Q: What does PBEsol give for CoRuMo₂ (space group No. 123)?
A: The elastic Debye temperature is 481.4 K.

Task: estimate the PBEsol result for ZnCdMgTe₃ (space group No. 156).
Answer: elastic Debye temperature 181.9 K

Task: estimate the PBEsol result for PtGe2 (space group Pnnm).
Answer: elastic Debye temperature 296.0 K

Q: What does PBEsol give for ordered Mg₀.₇₅Zn₀.₂₅Se (space group No. 166)?
A: The elastic Debye temperature is 358.8 K.

Q: What does GFN1-xTB (tight binding) give for B₄P₂AsSb (space group No. 8)?
A: The elastic Debye temperature is 689.1 K.

Q: What does PBEsol give for ordered ZnS₀.₅Se₀.₅ (space group No. 166)?
A: The elastic Debye temperature is 349.3 K.

Q: What does PET-MAD-S 1.6 (machine-learned potential) give for HgTe (space group F-43m)?
A: The elastic Debye temperature is 110.1 K.
Experimentally, HgTe (F-43m) has a Debye temperature of 141 K (sphalerite).

Task: estimate the MACE-MPA-0 (machine-learned potential) result for hcp Ag (space group No. 194).
Answer: elastic Debye temperature 212.3 K
As measured, Ag (fcc, Fm-3m) has a Debye temperature of 215 K.

Q: What does PBEsol give for wurtzite ZnO (space group P63mc)?
A: The elastic Debye temperature is 393.6 K.
As measured, ZnO (P63mc) has a Debye temperature of 416 K (wurtzite, extrapolated to 0 K).

Task: estimate the vdW-DF-C09 result for cubic perovskite TiPbO₃ (optimized from Pm-3m input geometry).
Answer: elastic Debye temperature 512.6 K
Experiment gives TiPbO3 (P4mm) a Debye temperature of 337 K (polycrystal, calorimetric, specific heat).

Task: estimate the PET-MAD-S 1.6 (machine-learned potential) result for CuAu-I Ga₀.₅Al₀.₅As.
Answer: elastic Debye temperature 347.9 K

Q: What does PBE give for MoWCO (space group P3m1)?
A: The elastic Debye temperature is 392.4 K.

Q: What does PBE give for BiLi₆As (space group No. 123)?
A: The elastic Debye temperature is 325.2 K.

Task: estimate the PBE result for Si₃C (space group No. 115).
Answer: elastic Debye temperature 730.8 K

Q: What does PBEsol give for ordered Ta₀.₅Nb₀.₅Al₃ (space group No. 65)?
A: The elastic Debye temperature is 572.8 K.

Q: What does PBE give for ordered Sc₀.₅Ga₀.₂₅Al₀.₂₅N (space group No. 160)?
A: The elastic Debye temperature is 774.8 K.